Computed values

According to LDA, AlSiTe [R-3m] has a hole effective mass (harmonic mean over directions) of 0.310 mₑ.
At the PBEsol level, the tantalum niobium cobalt silicide TaNbCo<sub>2</sub>Si<sub>2</sub> [P-4m2, no. 115] shows a calculated energy gap of 1.0 eV.
According to PBEsol, MgLaCuGa2 [I-4m2] has a frequency of the lowest Γ-point optical mode (negative values denote imaginary frequencies) of 83.72 cm⁻¹, a phonon-limited basal-plane resistivity at 300 K of 22.65 μΩ-cm, a c-axis electron-phonon resistivity at 300 K of 18.66 μΩ-cm, a λ of 0.410 and an electronic mean free path at T = 300 K of 7.619 nm.
At the GW (G0W0 from HSE06) level, Al3GaN4 [P63mc] shows a calculated energy gap of 5.6 eV. Experimentally, Al0.75Ga0.25N (alloy, wurtzite, P63mc) has a band gap of 5.25 eV (film, 300 K, deep-UV photoluminescence).
At the r2SCAN level, the zinc oxide ZnO [F-43m, no. 216] (uniaxial strain ε = -2.4% along [110]) shows an elastic strain energy of 2.537 meV atom⁻¹ and a tension-positive uniaxial stress of -2.888 GPa.
At the sX-LDA level, B3 BeS shows a calculated lowest direct bandgap of 6.497 eV.
According to MACE-MPA-0 (machine-learned potential), intermetallic Pd<sub>4</sub>Ni [I4/mmm, no. 139] (uniaxial strain ε = -2% along [110]) has a frequency of the lowest Γ-point optical mode (negative values denote imaginary frequencies) of 81.42 cm⁻¹.
According to rev-vdW-DF2, W2Al [I4/mmm] has a density of electronic states g(E) within roughly 0.2 eV on either side of the Fermi level of 0.727 states/eV per atom and an average Fermi velocity of 3.787 10⁵ m/s.
According to r2SCAN, Bi1 La1 Na2 S3 Te1 [Pm, no. 6] (remark: without LO-TO splitting) has a highest-frequency Γ mode without LO–TO splitting of 248 cm⁻¹.
At the PBEsol level, intermetallic V<sub>5</sub>Mo<sub>3</sub> [P4/mmm, no. 123] shows a frequency of the lowest Γ-point optical mode (negative values denote imaginary frequencies) of 33.11 cm⁻¹.
According to PBEsol, Pt2Mo-type VNi2 [Immm] (+0.8% biaxial strain in the (010) plane) has a V/N of 11 Å^3/atom. In the lab, unstrained VNi2 (Immm) shows a volume of 11.57 Å³/atom (diffraction).
At the LDA level, Al1 B2 Ga1 In2 N6 [P1, no. 1] shows a V/N of 11 Å^3/atom.
At the r2SCAN level, hexagonal YPdAl shows a phonon-limited basal-plane resistivity at 300 K of 54.74 μΩ-cm, a c-axis electron-phonon resistivity at 300 K of 20.91 μΩ-cm, a λ of 0.524 and an electronic mean free path at T = 300 K of 4.051 nm.
At the PBEsol level, ordered CdS<sub>0.25</sub>Te<sub>0.75</sub> [I-42m, no. 121] shows a stiffness matrix element C33 of 56.84 GPa, a stiffness matrix element C44 of 20.84 GPa, a maximum zone-centre phonon frequency ω<sub>max</sub> of the modelled cell of 254.3 cm⁻¹, an isotropic Poisson ratio (VRH) of 0.353, an isotropic aggregate V<sub>P</sub> of 3.383 km s⁻¹ and a polycrystalline shear wave velocity of 1.611 km s⁻¹.
According to HSE06, intermetallic Nb<sub>2</sub>Co [I4/mcm, no. 140] (biaxially strained by +3% in the (110) plane, cell otherwise fixed) has a frequency of the lowest Γ-point optical mode (negative values denote imaginary frequencies) of 101.8 cm⁻¹.
According to HISS, Al1 Cd1 In1 Se3 Te1 [P1, no. 1] has a calculated energy gap of 2.5 eV.
According to HSE12s+SOC, the barium copper arsenide BaCu<sub>4</sub>As<sub>2</sub> [Cmmm, no. 65] (biaxially strained by +1.2% in the (100) plane) (remark: doubtful) has an elastic strain energy of 2.335 meV atom⁻¹.
According to r2SCAN+D3(BJ), the zirconium sulfide ZrS<sub>2</sub> [R-3m, no. 166] (biaxially strained by -0.5% in the (0001) plane) has an elastic strain energy of 0.601 meV atom⁻¹ and an average in-plane normal stress (+ tensile, − compressive) of -0.847 GPa.
According to r2SCAN+D3(BJ)-ATM+SOC, Rb4H4TeSSe2 [Cm] has a calculated lowest direct bandgap of 3.044 eV.
According to PBEsol, Ca1 La1 Sb1 Te1 [R3m, no. 160] (remark: doubtful: the gap is so narrow that the bands may be inverted) has an average electron effective mass of 0.26 mₑ.
According to PBEsol, intermetallic Pt<sub>3</sub>Au<sub>6</sub>ZnHg<sub>2</sub> [Cmm2, no. 35] (biaxially strained by -2% in the (100) plane) (remark: doubtful) has an elastic strain energy of 4.949 meV atom⁻¹.
According to HSE06, In3Se2S2 [C2/m] has a density of electronic states g(E) within roughly 0.2 eV on either side of the Fermi level of 0.176 states/eV per atom, a G<sub>H</sub> of 28.60 GPa, an E<sub>Hill</sub> of 71.22 GPa, an isotropic Poisson ratio (VRH) of 0.245, an isotropic aggregate V<sub>P</sub> of 3.888 km s⁻¹ and a polycrystalline shear wave velocity of 2.259 km s⁻¹.
At the HSE06 level, Hg2 Mg1 S5 Se1 Zn3 [Cm, no. 8] shows a formation energy per atom of -0.8 eV per atom.
According to r2SCAN, C [Fd-3m] (+2.25% shear strain between [001] and [110]) has an ε(0) of 6. In experiments on unstrained C (diamond, Fd-3m), the static permittivity is 5.5.